cubic Al3W (space group Pm-3m)
functional: DFT-HSE06
softest optical mode frequency at q = 0 (negative if unstable): 186.3 cm-1

orthorhombic CN (space group Pnnm), ε_[010] = +1%, uniaxial
functional: optB88-vdW
ΔE vs. the undeformed cell: 0.794 meV atom⁻¹
axial stress under uniaxial loading (tensile positive): 4.378 GPa

Na2CaMgAs2 (space group P-4m2)
functional: DFT-HSE06
mean atomic volume: 26.2 Å³/atom

monoclinic Zn5PbS4Te2 (space group Cm)
functional: DFT-HSE06
crystallographic density Dx: 5.105 g/cm^3
mean nearest-neighbor separation: 2.453 Å
a-axis length: 15.44 Å
unit-cell edge length b: 4.094 Å
c: 9.999 Å
angle between the a and c axes of the conventional cell: 109.1 deg

tetragonal YC2 (space group I4/mmm), -2% uniaxial strain along [110]
functional: DFT-r2SCAN
a-axis length: 3.648 Å
c: 6.190 Å
crystallographic density Dx: 4.553 g/cm^3
mean nearest-neighbor separation: 1.678 Å
minimum distance from Y to its nearest neighbors: 2.448 Å
longest center-to-vertex distance in the Y coordination polyhedron: 2.690 Å
measured: unstrained YC2 (I4/mmm): a = 3.664, c = 6.169 Å (diffraction); unstrained YC2 (tetragonal, I4/mmm): density 4.53 g/cm³ (theoretical)

Rb2CdF6 (space group Fm-3m)
functional: PET-MAD-S 1.6 (machine-learned potential)
ΔEf: -2.12 eV per atom

CdSe (space group P3221)
functional: PET-MAD-S 1.6+D3(BJ) (machine-learned potential)
max. Γ phonon freq. (computed cell): 204.8 cm-1

Cu4Zn2Si2Se7S (space group Pm)
functional: DFT-PBEsol
polycrystalline longitudinal elastic wave velocity vl: 4.706 km s⁻¹
aggregate shear-wave velocity VS: 2.433 km s⁻¹
Debye temperature (elastic): 297.3 K

tetragonal RhNb (space group P4/mmm), +3.6% shear, axes [100] and [001]
functional: optB88-vdW
softest optical mode frequency at q = 0 (negative if unstable): 141.1 cm-1

monoclinic CoSbS4 (space group C2/m)
functional: LMBJ
conduction-band effective mass: 0.86 mₑ

monoclinic Li3Cs2I5 (space group C2/m)
functional: DFT-PBEsol
Cs–neighbour distance averaged over the 7 closest atoms: 3.828 Å

trigonal AlGaInN3 (space group P3m1), ε_biax = -2% in the (11-20) plane
functional: PET-OMat-S (machine-learned potential)
ΔE vs. the undeformed cell: 11.07 meV atom⁻¹
average of the two in-plane principal stresses (tension taken as positive): -6.990 GPa

rhombohedral Sn2LaNaO6 (space group R3)
functional: DFT-r2SCAN
remark: doubtful
calculated band gap: 2.91 eV

NbO (space group Pm-3m), +1% biaxial strain in the (110) plane
functional: DFT (LDA)
calculated band gap: 0.00 eV
measured: unstrained NbO (NaCl type, Pm-3m): band gap 0 eV (a metal, no gap)

B1 aluminum nitride, (111) in-plane biaxial strain of -1.5%, no out-of-plane cell relaxation
functional: r2SCANh
calculated band gap: 6.37 eV
measured: unstrained AlN (2H wurtzite, P63mc): band gap 6.3 eV (direct)

tetragonal copper(II) oxide (space group P42/mmc)
functional: DFT-r2SCAN
ΔEf: -0.71 eV per atom
measured: CuO (monoclinic, C2/c): formation enthalpy -157.3 kJ/mol

GdInO3 (space group R-3c)
functional: LDA+U
magnetic moment per atom: 1.40 μ_B/atom

manganese aluminum boride MAB phase
functional: BEEF-vdW
calculated band gap: 0.00 eV
measured: band gap 0 eV (metallic, no gap)

hexagonal zinc telluride (space group P6422), ε_biax = +1.2% in the (11-20) plane
functional: DFT (LDA)
softest optical mode frequency at q = 0 (negative if unstable): 46.82 cm-1

HfS3 (space group P21/m), +3.6% shear strain between [100] and [010]
functional: r2SCANh
calculated band gap: 1.86 eV
measured: unstrained HfS3 (ZrSe3 type, P21/m): optical gap 2.8 eV (optical absorption)

monoclinic Ti2HfZn3N6 (space group C2/m)
functional: WC
calculated band gap: 0.75 eV

monoclinic ZnGe2O5 (space group C2/c)
functional: SevenNet-0 (machine-learned potential)
ΔEf: -1.60 eV per atom

rhombohedral Al2In3N3P2 (space group R3m), using the Ga3Al2N3P2 cell parameters
functional: TASK
DOS near EF (about ±0.2 eV): 0.061 states/eV per atom

trirutile magnesium tantalate, ε_[110] = -1.6%, uniaxial
functional: MACE-MPA-0+D3(BJ) (machine-learned potential)
remark: without LO-TO splitting
highest phonon wavenumber at q = 0 (without LO–TO splitting): 894 cm-1